| Formula | Space group | System | Functional | Remark | Result | experiment |
|---|---|---|---|---|---|---|
| orthorhombic ordered Ge₀.₅Si₀.₅O₂ | No. 65 | substitutional N impurity at the O site (N_{O}) (next to 2 Ge and 1 Si), 1 out of 16 | SevenNet-l3i5 (machine-learned potential) | - | energy of substitution 4.75 eV | - |
| β-RuP₄ (001) | No. 2 | 11.6 Å thick | r2SCAN | - | calculated minimum direct band gap 0.507 eV | bulk RuP4 (h, triclinic, P-1): band gap = 0.64 eV (powder, 400 to 550 K, thermal gap, twice the resistivity activation energy, resistivity vs temperature) |
| InTe | R3m | sheet, 1 layer | PBE+D3(BJ) | - | ΔH_f -0.19 eV atom⁻¹ | - |
| tetragonal ordered Ta₀.₇₅Nb₀.₂₅SiC₂ | No. 119 | - | PET-OMat-S (machine-learned potential) | - | ΔH_f 0.17 eV atom⁻¹ | - |
| orthorhombic ordered Zr₀.₅Ti₀.₅Si₂ | No. 38 | neutral Si vacancy defect (Vac_{Si}) (site 4 of 4), supercell size: 30 atoms, reference: pure elements | r2SCAN | - | defect formation energy 1.51 eV | - |
| zinc-blende AlP | F-43m | (110) surface, 5.8 Å film | PBEsol+D3(BJ) | - | electron affinity χ 5.48 eV | - |
| rhombohedral CSi₃ (11-20) | No. 160 | 8.3 Å thick | PBEsol | - | γ_surf 1.03 J/m² | - |
| CrSi2 | P6422 | P substituting for Si, 1 in 18 | PBE | - | total spin magnetic moment of the cell 0.993 μB; largest atomic spin magnetic moment 0.349 μB | - |
| Al5P3As2 | R3m | (11-20) surface, 5.9 Å film | HSE06 | - | calculated bandgap energy 1.01 eV | - |
| Ga2PAs | Cm | neutral Cu interstitial, under -0.75% of biaxial strain in the (11-20) plane ({110} on the underlying cubic axes), 36-atom cell, from the pure elements | PBEsol | - | defect formation energy 1.92 eV | - |
| HfTa2C3 | P-3m1 | neutral Ta vacancy (site 2 of 3), 48-atom cell | LDA | - | density of states within about 0.4 eV of the Fermi energy 0.265 states/eV per atom | - |
| α-quartz GeO2 | P3221 | - | rigid-ion Morse (force field) | - | atomic volume 16.6 Å^3/atom | volume = 13.54 Å³/atom (298 K, diffraction) |
| tetragonal ordered In₀.₅Ga₀.₅Bi (001) | No. 137 | 19.7 Å thick | PW91 | doubtful: it includes the strain energy of another functional's geometry | γ_surf 0.19 J/m² | - |
| rhombohedral Co₄Ag₃Pd | No. 166 | - | WC | doubtful: it includes the strain energy of another functional's geometry | formation energy referenced to the R-3m phases of CoAg and CoPd 7.951 meV/atom | - |
| trigonal Ga₂AlBi₃ | No. 156 | - | PBE+D3(BJ) | doubtful | density of states within about 0.4 eV of the Fermi energy 0.088 states/eV per atom | - |
| cubic Cr (110) | No. 229 | 4.0 Å thick | MACE-MPA-0 (machine-learned potential) | - | γ_surf 2.79 J/m² | Cr (bcc, Im-3m): mean surface energy = 2.2 J/m² |
| fcc Cu (001) | - | 14.3 Å thick | r2SCAN | - | density of states within about 0.2 eV of the Fermi energy 0.304 states/eV per atom | - |
| α-MoSi₂ (001) | - | 15.7 Å thick | r2SCAN | - | workfunction 4.60 eV | MoSi2 (I4/mmm): work function = 4.73 eV |
| cubic CuSe (110) | No. 216 | 7.6 Å thick | PBE+D4 | - | density of states within about 0.2 eV of the Fermi energy 0.941 states/eV per atom | - |
| trigonal Ga₂AlAs₃ | No. 156 | - | SCAN | doubtful: it includes the strain energy of another functional's geometry | ΔH_f -0.44 eV atom⁻¹ | - |
| monoclinic Li₄NiPdAs₄ (100) | No. 12 | 18.9 Å thick | PW91 | - | workfunction 3.36 eV | - |
| cubic Li | No. 229 | La at a substitutional site (La_{Li}), 1 out of 54 | MACE-MPA-0 (machine-learned potential) | - | energy of substitution 0.73 eV | - |
| tetragonal TaNb₂WRu₂ | No. 99 | - | r2SCAN | - | lattice parameter a 3.192 Å; c-axis lattice parameter 9.520 Å | - |
| monoclinic InGa₄AlN₆ | No. 8 | neutral Ga vacancy defect (Vac_{Ga}) (site 2 of 4), 36-atom supercell | revPBE+D3(BJ) | - | total spin magnetic moment of the cell 3 μB; largest atomic spin magnetic moment 0.746 μB | - |